Simulation summary

Within PET-OMat-S (machine-learned potential), Co3Ni3Cu2 (Pmm2) is found to have a bulk modulus of 182 GPa.
Within SevenNet-l3i5 (machine-learned potential), TaCoBa2O6 (P4/mmm, no. 123) is found to have a G$_{VRH}$ of 67.72 GPa, a Hill-averaged Young's modulus of 170.1 GPa, an elastic stiffness c11 of 243.8 GPa, an elastic stiffness c12 of 108.9 GPa, an elastic stiffness c13 of 75.70 GPa and an elastic stiffness c33 of 120.4 GPa.
Within PET-OMat-S (machine-learned potential), NbCo (Pm-3m) is found to have a mean atomic volume of 14.8 Å^3/atom.
Within PET-MAD-S 1.6 (machine-learned potential), Ge$_{2}$SiC (Pmm2, no. 25) (+2% uniaxial strain along [010], other dimensions held) (remark: doubtful: it relaxed to a cell whose proportions differ from the given one's by over 8%) is found to have a lowest q = 0 optical phonon frequency ν$_{opt}$ (minus sign if imaginary) of 144.9 cm-1.
Within DFT (PBEsol), WRu (P4/mmm) is found to have a density of states N(E) averaged over approximately E$_{F}$ ± 0.2 eV of 0.955 states/eV per atom and an average Fermi velocity of 6.202 10⁵ m/s.
Ba2SrTi3O9 (Cmmm) (-2.25% uniaxial strain along [001], other dimensions held) was studied in DFT (PBE), where its electron effective mass equals 0.59 m_0.
Within r2SCAN meta-GGA, a two-dimensional (2D) nanosheet of InSbSeTe$_{2}$ (remark: doubtful) is found to have a valence band maximum below the vacuum level of 5.63 eV.
Ru$_{5}$Si$_{3}$ (P6$_{3}$/mcm, no. 193) was studied in DFT (PBE), where its density of states N(E) averaged over approximately E$_{F}$ ± 0.4 eV equals 0.728 states/eV per atom.
K$_{2}$BiNbO$_{6}$ (Fm-3m, no. 225) was studied in DFT (PBEsol), where its G$_{VRH}$ equals 97.56 GPa, its Hill-averaged Young's modulus equals 239.8 GPa, its elastic stiffness c11 equals 336.8 GPa, its elastic stiffness c12 equals 52.95 GPa, its elastic stiffness c44 equals 75.61 GPa and its Hill-averaged Poisson ratio equals 0.229.
C15 CaPt2 (Fd-3m) (at 1.5 GPa) was studied in DFT (PBE), where its density of states N(E) averaged over approximately E$_{F}$ ± 0.2 eV equals 0.696 states/eV per atom.
W2V2S5Te3 (Cm) (-1.2% biaxial strain in the (100) plane) was studied in PBE+D3(BJ), where its mean atomic volume equals 19.0 Å^3/atom.
Within DFT (PBEsol), Ta3Mo5 (Pmmm) is found to have an E$_{form}$ of -0.12 eV atom⁻¹.
Within r2SCAN meta-GGA, ZrTi$_{3}$O$_{8}$ (Immm, no. 71) (remark: doubtful) is found to have an electron effective mass of 1.06 m_0.
Ga$_{5}$Al$_{3}$Se$_{8}$ (P3m1, no. 156) was studied in PBE+D2, where its electron effective mass equals 0.48 m_0.
BaCaHf2O6 (P4/mmm) was studied in DFT (PBE), where its calculated minimum direct band gap equals 3.689 eV.
In the lab, HfN (Fm-3m) shows a formation enthalpy of -373.6 kJ/mol, or -1.936 eV/atom (298 K, Kubaschewski thermochemical tables). Within DFT-LDA, HfN (P-6m2) (remark: doubtful: it includes the strain energy of another functional's geometry) is found to have an E$_{form}$ of -1.85 eV atom⁻¹.